First-principles data

## Sn4PbMgSe6 [P2/m], sheared by +1.2% between the [001] and [010] axes
HSE06 results
calculated band gap: 0.0 eV

## Al2MgGeN4 [I-42m], +1.5% biaxial strain parallel to (100)
HSE06 results
calculated band gap: 4.5 eV

## CdZn2Te3 [Cm]
r2SCAN results
static permittivity: 11

## SnZn2In3 [P4/mmm]
r²SCAN+SOC results
energy of formation: 0.1 eV per atom

## MgPb3SnS5 [R3m]
PBEsol results
lowest optical phonon at the zone centre (negative if imaginary): 35.69 cm⁻¹

## ZnHgMgTe3 [Cm]
HSE06 results
calculated band gap: 1.6 eV

## SnGe [P3m1], at 3 GPa
PBEsol results
lowest optical phonon at the zone centre (negative if imaginary): 29.58 cm⁻¹

## ReAgF6 [R-3]
PBEsol results
density of states within about 0.2 eV of the Fermi level: 0.885 states/eV per atom
spin polarisation near the Fermi level: 100 %
largest spin moment on one atom: 1.096 μB

## Au3Ti [Pm-3m]
EAM (force field) results
shear modulus (Hill average): 24.72 GPa
Young's modulus (Hill average): 70.11 GPa
elastic constant C11: 158.3 GPa
elastic constant C12: 134.5 GPa
elastic constant C44: 40.08 GPa
Poisson's ratio (Hill average): 0.418

## Ga2MgSiN4 [I-42m], +3% biaxial strain parallel to (001)
PBEsol results
remark: without LO-TO splitting
top optical phonon: 788 cm⁻¹

## ZrCuSiAs-type ZnLaAsO [P4/nmm]
HSE06 results
calculated band gap: 1.4 eV
experiment: band gap 1.5 eV (tetragonal ZrCuSiAs-type, quoted from earlier work)

## hafnium oxide [Pmn21], sheared by +3.38% between the [100] and [010] axes
G0W0+BSE results
binding energy of the lowest direct exciton: 0.572 eV
refractive index at 589 nm with excitons: 2.208
experiment: unstrained HfO2 (phase not stated): refractive index 1.95 (infrared)

## NaIrS2 [R-3m]
r2SCAN results
hole mass (harmonic mean over directions): 0.946 m_e

## In2Pt [Fm-3m], +0.75% strain applied along the [110] axis
WC+SOC results
density of states within about 0.2 eV of the Fermi level: 0.389 states/eV per atom
mean Fermi velocity: 10.83 10⁵ m/s

## Hg2Zn3PbS5Se [Cm]
PET-MAD-S 1.6 (machine-learned potential) results
shear modulus (Hill average): 15.73 GPa
Young's modulus (Hill average): 42.78 GPa
Poisson's ratio (Hill average): 0.360
longitudinal speed of sound in a polycrystal: 3.437 km/s
transverse speed of sound in a polycrystal: 1.608 km/s
elastic Debye temperature: 187.5 K

## SnCdK2S4 [I-4], P = 2 GPa
HSE06 results
calculated band gap: 2.8 eV
experiment: SnCdK2S4 (monoclinic) at ambient pressure: band gap 2.2 eV

## AlGaAg2Se4 [I-42m]
MACE-MPA-0 (machine-learned potential) results
energy of formation: -0.5 eV per atom

## PbNa2OTe [P4/mmm]
r²SCAN+D3(BJ) results
remark: doubtful: it includes the strain energy of another functional's geometry
energy of formation: -1.2 eV per atom

## Fe3Al [Fm-3m]
PBEsol+DMFT results
largest lasting moment of a d shell in the paramagnet: 2.294 μB
largest instantaneous moment of a d shell: 2.597 μB

## wurtzite aluminum nitride [P63mc], +0.5% strain applied along the [0001] axis
LDA results
energy relative to the unstrained cell: 0.267 meV/atom
uniaxial stress, positive in tension: 1.668 GPa

## Sr2CsO6I [R3]
TASK results
remark: doubtful
hole mass (harmonic mean over directions): 5.508 m_e

## chromium gallium carbide [C2/m]
HSE06 results
density of states within about 0.2 eV of the Fermi level: 0.179 states/eV per atom
spin polarisation near the Fermi level: 15.70 %
largest spin moment on one atom: 2.786 μB

## Cd3BeS2Se2 [R3m], +1% biaxial strain parallel to (10-10)
evGW0@r²SCAN results
calculated smallest direct gap: 1.876 eV

## Sr2SiF8 [C2/m]
r2SCAN results
mean electron mass: 0.57 electron masses